Calculated properties

Formula & Symmetry & Case & measured & Functional & Result \\
\hline
ordered Mg$_{0.5}$Zn$_{0.5}$Se & P6$_3$mc & - & - & LDA & volume 24 Å³/atom \\
Fe3CuCo4Mn4Ni4 & I4mm & - & - & PBEsol & magnetic moment 2.0 Bohr magnetons per atom \\
CdGePAs & R3m & - & - & PBEsol & computed band gap 0.0 eV \\
RbLaS2 & R-3m & Y substituting for La, 1 in 7 & RbLaS2 (R-3m): band gap 3.84 eV (doped, band edge in photoluminescence excitation) & HSE06+D3(BJ) & computed width of the largest electronic gap close to E$_F$ 3.571 eV; computed HOMO-LUMO gap 3.571 eV \\